HSE gives titanium nitride (TiN) a mean atomic volume of 9 A^3/atom. In the lab, it shows a volume of 9.51 Å³/atom (diffraction).

OFR2 predicts that HfAu2 (space group I4/mmm) has a mean atomic volume of 18 A^3/atom.

GGA-PBEsol gives LiSrBO3 (space group P21/c) a mean atomic volume of 12 A^3/atom. In experiments on LiSrBO3 (P21/c), the volume is 11.64 Å³/atom (diffraction).

B3LYP gives L12 LuPt3 a mean atomic volume of 18 A^3/atom. In the lab, it shows a volume of 16.33 Å³/atom (diffraction).

r²SCAN gives rock-salt LiBr (space group Fm-3m) a mean atomic volume of 21 A^3/atom. When LiBr (Fm-3m) is measured, the volume is 20.81 Å³/atom (diffraction).

optB88-vdW predicts that B20 MnSi (space group P213) has a mean atomic volume of 12 A^3/atom. As measured, it has a volume of 11.82 Å³/atom (diffraction).

MACE-MPA-0 (a learned potential that was trained on PBE), at its own relaxed structure and not DFT's predicts that Na2O2 (space group P-62m) has a mean atomic volume of 13 A^3/atom. In experiments on it, the volume is 12.40 Å³/atom (diffraction).

HSE gives RbBO2 (space group R-3c) a mean atomic volume of 17 A^3/atom. In experiments on it, the volume is 16.12 Å³/atom (293 K, diffraction).

GGA-PBE gives pyrochlore Yb2Ti2O7 a mean atomic volume of 12 A^3/atom. As measured, it has a volume of 11.48 Å³/atom (293 K, diffraction).

B3LYP gives scandium chloride (ScCl3) (space group R-3) (remark: it relaxed far from the starting structure) a mean atomic volume of 45 A^3/atom. When it is measured, the volume is 26.11 Å³/atom (293 K, diffraction).

r²SCANh predicts that baddeleyite-type HfO2 has a mean atomic volume of 11 A^3/atom. Experimentally, HfO2 (P21/c) has a volume of 11.53 Å³/atom (diffraction).

HSEsol predicts that nickel boride (Ni3B) (space group Pnma) has a mean atomic volume of 9 A^3/atom. Measurements on it find a volume of 9.48 Å³/atom (293 K, diffraction).

r²SCAN+D4 predicts that ZrCl4 (space group P2/c) has a mean atomic volume of 28 A^3/atom. When it is measured, the volume is 27.82 Å³/atom (diffraction).

B3LYP predicts that tetragonal PtS has a mean atomic volume of 20 A^3/atom. When it is measured, the volume is 18.36 Å³/atom (diffraction).

rVV10 gives B2 TmCd a mean atomic volume of 25 A^3/atom. In the lab, TmCd (Pm-3m) shows a volume of 24.21 Å³/atom (diffraction).

MS2 gives Ca(OH)2 (space group P-3m1) a mean atomic volume of 11 A^3/atom. Measurements on it find a volume of 11.04 Å³/atom (diffraction).